DFT results

Compound, Symmetry, Case, Method, Remark, Result, experimental value
Sc3AsTe3, P21/m, -, HSE06 hybrid DFT, without scattering by electrons, "BTE-calculated a-axis lattice thermal conductivity κL at T = 300 K at the HSE06 level 2.76 W m⁻¹ K⁻¹; lattice contribution to the thermal conductivity along b at 300 K (Boltzmann transport, HSE06 hybrid functional) 5.38 W m⁻¹ K⁻¹; HSE06 lattice thermal conductivity κ_lat in the c direction at 300 K from the phonon Boltzmann equation 2.85 W m⁻¹ K⁻¹; average lattice thermal conductivity without isotope scattering at 300 K from the Boltzmann transport equation using HSE06 3.73 W m⁻¹ K⁻¹; lattice thermal conductivity along the most conductive direction at 300 K from the Boltzmann transport equation with HSE06 5.38 W m⁻¹ K⁻¹", -
HCl phase III (010) surface, -, -, r2SCAN+rVV10, -, surface energy 0.12 J/m2, -
ZnLi2S2, "P3m1, #156", -, r2SCAN+rVV10, without LO-TO splitting, top zone-centre optical mode 462 1/cm, -
CrPb2O5, "C2/m, #12", compare: mixture, DFT-LDA, -, V_LDA 15.14 Å³ per atom; LDA formation energy -1.774 eV atom⁻¹, "volume = 15.86 Å³/atom (diffraction), formation enthalpy = -1172 kJ/mol (298.15 K, acid solution calorimetry)"
orthorhombic perovskite InBiO3, "Pna21, #33", -, HSE06 hybrid DFT, -, calculated band gap 4.18 eV, -
Os5Y2P2, "P4/mmm, #123", -, r2SCAN meta-GGA, -, shear modulus G 88 GPa; Young's modulus E 231 GPa, -
InSiS3, "P-31m, #162", -, HSE06+D3, -, heat of formation -0.71 eV atom⁻¹, -
Zr5BN4, "I4/m, #87", -, "r2SCAN, for the best-conducting or the mean polarisation", above a zero of ε1 at 2.19 eV that is too damped to count, lowest plasmon energy ħω_p (highest-conductivity or averaged polarization) 14.35 eV, -
FeMn3Si4, "R3, #146", -, r2SCAN meta-GGA, -, maximum local magnetic moment 2.11 μB; magnetic polarization J 0.91 T; unsigned degree of spin polarisation at EF 53 %; E(lowest non-FM order) − E(FM) 60 meV per magnetic atom, -
CaGa2SnAs4, I-42m, (114) surface, r2SCAN+rVV10, -, surface energy 0.63 J/m2, -
Pd3Ta2Se8, "Pbam, #55", -, perturbation theory (r2SCAN), -, electronic relative permittivity εel provided to AMSET 13.0, -
ordered ZnTe0.875S0.125, "F-43m, #216", -, HSE06 hybrid DFT, -, theoretical density 5.41 g/cm^3; decomposition energy (negative if stable) 30 meV atom⁻¹, -
Sc3SiS2 (103) surface, "Immm, #71", -, GGA-PBEsol, -, E_vac − EF 3.56 eV, -
L10 PtCo (101) surface, "P4/mmm, #123", -, r2SCAN meta-GGA, -, surface energy 1.83 J/m2, -
Nb2ZrH6 (110) surface, "Immm, #71", -, r2SCAN+rVV10, -, E_vac − EF 4.20 eV, -
Ba3O2, "I41md, #109", -, "r2SCAN, intrinsic part, bands filled at 300 K", -, r²SCAN intrinsic SHC for a spin current polarized along its flow direction 3 ħ/e S/cm; spin-Hall conductivity (SHC) at the r²SCAN level 3 ħ/e S/cm, -
ZrGeSi, "Cmcm, #63", spin-orbit: if heavy, linear response in r2SCAN, -, "EPC constant λ (r2SCAN, SOC-corrected where applicable) 0.20", -
Be4IrV, "F-43m, #216", -, GGA-PBEsol, -, calculated band gap 0.00 eV, -
Zr4BN, Imma, -, r2SCAN meta-GGA, -, r2SCAN plasma frequency 2.64 eV; r2SCAN resistivity of a square wire of width 8 nm at 300 K 56.2 μΩ-cm; phonon-limited resistivity at 77 K from the Ziman formula (r2SCAN) 3.85 μΩ-cm; electron mean free time in the Drude model at 300 K 21.7 fs; r2SCAN phonon-limited TCR at 300 K 0.404 % per K; ρ_max/ρ_min over crystal directions in r2SCAN 1.32, -
Sc2S3O12, "R-3c, #167", -, r2SCAN meta-GGA, -, heat of formation -2.25 eV atom⁻¹, "Sc2S3O12 (R-3): formation enthalpy = -881 kcal/mol (298 K, solution calorimetry)"
Zn2Cu6Ge, "Cmcm, #63", -, isotropic Eliashberg theory in r2SCAN, -, isotropic Eliashberg Tc (r2SCAN) 0.0 K, -
AgHg2AlSe4, I-42m, (001) surface, r2SCAN meta-GGA, -, surface energy 0.13 J/m2, -
beta-GaN (331) surface, -, -, r2SCAN meta-GGA, may be polar, surface energy 2.64 J/m2, -
Sn2AlZr5 (210) surface, "I4/mcm, #140", -, r2SCAN meta-GGA, -, surface energy 1.72 J/m2, -
IrMoTi2, "Fm-3m, #225", -, r2SCAN meta-GGA, -, theoretical density 10.59 g/cm^3; decomposition energy (negative if stable) -30 meV atom⁻¹; cohesive energy of the solid 6.19 eV atom⁻¹; density of states at the Fermi level 0.94 per eV per atom, -
tetragonal InAgS2, -, -, PBEsol-1/2, -, PBEsol-1/2 band gap 1.77 eV, "band gap = 1.9 eV (chalcopyrite, 298 K, low-temperature form)"
monticellite (CaMgSiO4), Pnma, -, r2SCAN meta-GGA, -, theoretical density 3.07 g/cm^3; decomposition energy (negative if stable) -14 meV atom⁻¹; cohesive energy of the solid 6.04 eV atom⁻¹, "density = 3.046 g/cm³ (monticellite, 298 K)"
SnMgCu2Te4 (100) surface, "I-4, #82", -, r2SCAN+rVV10, -, surface energy 0.63 J/m2, -
TaHoCa2O6, "P21/c, #14", -, r2SCANh, -, heat of formation -3.50 eV atom⁻¹, -
Cs2GeI2Cl4, "I4/mmm, #139", -, "a photodiode's simulation (drift-diffusion, with HSE06's gap and AMSET on r2SCAN's bands)", -, photodetector bandwidth 0.52 GHz; bandwidth × quantum efficiency 0.52 GHz; saturation photocurrent per unit area 14.9 A/cm²; quantum efficiency under 193 nm illumination 100 %, -
CuKSe, "P63/mmc, #194", -, "AMSET without the carriers' screening of phonons (r2SCAN's bands fitted to HSE06's, with spin-orbit coupling)", -, "fraction of hole scattering due to polar phonons in the pure crystal at 600 K 94 %; best-to-worst-axis S²σ ratio at 600 K from AMSET, at the hole concentration that maximises the best-axis S²σ 1000; p-type PF_max (AMSET, best axis, 600 K) 25.1 μW/(cm K²); p-type conductivity at p = 10¹⁹ cm⁻³ and 600 K (AMSET) 21 S/cm; hole mobility at p = 10¹⁹ cm⁻³ and 600 K (AMSET) 13 cm² V⁻¹ s⁻¹", -
BaH2, "Pnma, #62", -, r2SCAN meta-GGA, -, heat of formation -0.64 eV atom⁻¹, "formation enthalpy = -171.5 kJ/mol (orthorhombic, 298 K)"